Simulation summary

crystal	symmetry	system	theory	remark	result	experiment
stannite-type CdCu2SiTe4	-	point defect Ge_Te, with 25% germanium	r2SCAN meta-GGA	-	lattice parameter a 5.969 angstrom; lattice parameter c 11.88 angstrom; average bond length at the dopant site (4 nearest neighbors) 2.443 angstrom; ΔV_atom/V_atom -5.688 %	-
body-centered cubic tantalum	-	point defect Y_Ta, 1 in every 32 substituted	r2SCAN meta-GGA	-	lattice parameter a 3.320 angstrom; average bond length at the dopant site (8 nearest neighbors) 2.963 angstrom; ΔV_atom/V_atom 1.303 %	-
4H hexagonal silver	-	-	DFT (PBEsol)	doubtful: the k-mesh, or the interpolation on it, may be too coarse	lattice parameter a 2.854 angstrom; lattice parameter c 9.446 angstrom	a = 2.886, c = 10 Å (diffraction)
orthorhombic magnesium silicon nitride	-	point defect Pt_Si, 1 in every 8 substituted	HSE06 hybrid DFT	-	lattice parameter a 5.361 angstrom; cell parameter along the b axis 6.465 angstrom; lattice parameter c 5.034 angstrom; average bond length at the dopant site (4 nearest neighbors) 2.009 angstrom; ΔV_atom/V_atom 3.160 %	-
cesium zirconate (Cs2ZrO3)	Cmcm, orthorhombic	point defect Ti_Zr, 1 in every 6 substituted	r2SCAN meta-GGA	-	lattice parameter a 11.31 angstrom; cell parameter along the b axis 7.723 angstrom; lattice parameter c 5.888 angstrom; average bond length at the dopant site (5 nearest neighbors) 1.937 angstrom; ΔV_atom/V_atom -1.488 %	-
Hg2Zn2SeTe3	P-4m2	As substituting for Te (next to 2 Hg and 2 Zn), 1 in 12	r2SCAN meta-GGA	-	lattice parameter a 4.349 angstrom; lattice parameter c 12.57 angstrom; average bond length at the dopant site (4 nearest neighbors) 2.488 angstrom; ΔV_atom/V_atom -1.771 %	-
Ru2SnU2	P4/mbm, tetragonal	-	r2SCAN meta-GGA	-	lattice parameter a 7.528 angstrom; lattice parameter c 3.465 angstrom; density 13.48 g/cc; average nearest-neighbor distance 2.746 angstrom; smallest interatomic separation 2.702 angstrom	a = 7.482 Å (X-ray diffraction)
Cu3Ni	Pmmn, orthorhombic	-	r2SCAN meta-GGA	-	lattice parameter a 4.113 angstrom; cell parameter along the b axis 5.028 angstrom; lattice parameter c 4.312 angstrom; density 9.285 g/cc; average nearest-neighbor distance 2.487 angstrom; smallest interatomic separation 2.485 angstrom	-
AsCaOSc	Pmma, orthorhombic	point defect P_O, 1 in every 8 substituted	r2SCAN meta-GGA	-	lattice parameter a 6.143 angstrom; cell parameter along the b axis 4.086 angstrom; lattice parameter c 6.764 angstrom; average bond length at the dopant site (4 nearest neighbors) 2.543 angstrom; ΔV_atom/V_atom 2.904 %	-
MnMoV2	Fm-3m, cubic	point defect Ti_V, with 6.25% titanium	r2SCAN meta-GGA	-	lattice parameter a 5.933 angstrom; average bond length at the dopant site (8 nearest neighbors) 2.599 angstrom; ΔV_atom/V_atom 0.647 %	-
indium bismuthide (InBi)	P4/nmm, tetragonal	point defect Lu_In, with 6.25% lutetium	DFT (PBEsol)	-	lattice parameter a 4.936 angstrom; lattice parameter c 4.767 angstrom; average bond length at the dopant site (12 nearest neighbors) 3.436 angstrom; ΔV_atom/V_atom -0.534 %	-
Ta3Nb2C2N3	P3m1	-	r2SCAN meta-GGA	-	lattice parameter a 2.985 angstrom; lattice parameter c 14.33 angstrom	-